Formula, Symmetry, Case, Theory, Result, measured
monoclinic Ir2Rh3Pt2, No. 12, -, HSE, volume 14.1 Å³/atom, -
orthorhombic CdF2, No. 62, +2% (010) biaxial strain, GGA-PBEsol, computed smallest direct gap 2.722 eV, unstrained CdF2 (Fm-3m): smallest direct gap 8.4 eV
UFe6Ge6, P6/mmm, -, HSE, N(E) within ~0.4 eV of E_F 0.307 states/eV per atom; spin polarization P close to the Fermi level -8.18 %; max. atomic spin moment m_s 2.933 μ_B, -
Ag3ClI2, Imm2, -, r²SCAN, volume 32.3 Å³/atom, -
B3 MgTe, -, -3% axial strain in the [111] direction, PET-MAD-S 1.6 (machine-learned potential), volume 33.3 Å³/atom, unstrained MgTe (P63mc): volume 33.00 Å³/atom (diffraction)
monoclinic Li2MnBr5, No. 8, -, r²SCAN, magnetization M 0.00 μ_B/atom, -
alpha-NbPt3, -, +1% (100) biaxial strain, GGA-PBEsol, N(E) within ~0.2 eV of E_F 0.604 states/eV per atom; strain energy E_s 4.527 meV per atom; mean in-plane stress σ_∥ (positive = tensile) 4.714 GPa, -
tetragonal Rb3NiO2, No. 136, +0.75% axial strain in the [110] direction, r²SCAN, N(E) within ~0.4 eV of E_F 0.466 states/eV per atom; spin polarization P close to the Fermi level -99.94 %; max. atomic spin moment m_s 0.799 μ_B; strain energy E_s 34.28 meV per atom; uniaxial normal stress (compression negative) 0.594 GPa, -